DFT results

DFT-PBE predicts that CuInSSe (R3m, rhombohedral) has a lattice constant a of 4.023 Å, a lattice constant c of 20.12 Å, a density of 5.113 g/cm³, a mean distance to the nearest neighbour of 2.445 Å, a shortest distance from Se to its first shell of neighbours of 2.663 Å and a longest distance from Se to its first shell of neighbours of 2.674 Å.
MACE-MPA-0 (machine-learned potential) predicts that LiHZnP2O7 (P-1, triclinic) has a shear modulus (Hill average) of 27.57 GPa, a Young's modulus (Hill average) of 71.76 GPa, a Poisson's ratio (Hill average) of 0.302, a longitudinal speed of sound in a polycrystal of 5.523 km/s, a transverse speed of sound in a polycrystal of 2.944 km/s and an elastic Debye temperature of 443.6 K.
DFT-PBEsol predicts that GeSi3 (C2, monoclinic) has a lattice constant a of 7.763 Å, a lattice constant b of 6.727 Å, a lattice constant c of 7.762 Å, a density of 2.967 g/cm³, a mean distance to the nearest neighbour of 2.359 Å and a β of the conventional cell of 120.0 °.
GW (G₀W₀@PBE) gives wurtzite BP a calculated band gap of 1.7 eV. In experiments on BP (F-43m), the band gap is 2.0 eV (300 K).
DFT-PBEsol predicts that lacunar spinel Mo4AlS8 (F-43m, cubic) has a density of states within about 0.4 eV of the Fermi level of 0.521 states/eV per atom, a spin polarisation near the Fermi level of -5.35 % and a largest spin moment on one atom of 0.106 μB.
PET-OMat-S (machine-learned potential) predicts that Cd3SSeTe (P3m1) has a volume of 31 Å³ per atom.
DFT-PBEsol predicts that CdZnH2F2 (Cmmm, orthorhombic) (pressurized to 10 GPa) has a lattice constant a of 5.696 Å, a lattice constant b of 7.234 Å, a lattice constant c of 2.999 Å, a density of 5.854 g/cm³, a mean distance to the nearest neighbour of 1.837 Å and a shortest distance from F to its first shell of neighbours of 1.917 Å.
HSE06@PBE gives a freestanding sheet of Sb2Te3 an ionization energy of 5.2 eV.
DFT-PBE gives γ-TeO2 (P212121, orthorhombic) (+1% (100) biaxial strain) a longest distance from O to its first shell of neighbours of 2.106 Å and a strain normal to the (100) plane of -0.142 %.
DFT-PBEsol predicts that FeCoB2 (Pmn21, orthorhombic) (+3% axial strain along [010] at fixed cross-section) has a density of states within about 0.2 eV of the Fermi level of 0.608 states/eV per atom, a spin polarisation near the Fermi level of -65.46 %, a largest spin moment on one atom of 1.230 μB and a uniaxial stress, positive in tension of 10.96 GPa.
DFT-PBEsol predicts that Zr4TaC5 (I4/mmm, tetragonal) (+1.6% axial strain along [100] at fixed cross-section) has a calculated band gap of 0.0 eV.
revPBE+SOC gives cubic K2TeCl6 (Fm-3m) (remark: doubtful) an electron effective mass of 1.11 electron masses.
revPBE gives RbAlPBr (Cc, monoclinic) (remark: doubtful) a hole mass (harmonic mean over directions) of 2.952 m_e.
DFT-PBE predicts that InGaZnO4 (R3m, rhombohedral) (-0.75% (0001) biaxial strain) has a volume of 12 Å³ per atom.
PBE+U gives Gd3Ni7B2 (P63/mmc, hexagonal) a formation energy of -0.4 eV per atom.
DFT-PBE predicts that Y2NiSiO6 (P4/mmm, tetragonal) (at the lattice parameters of La2NiSiO6) has a magnetic moment of 0.1 μB per atom.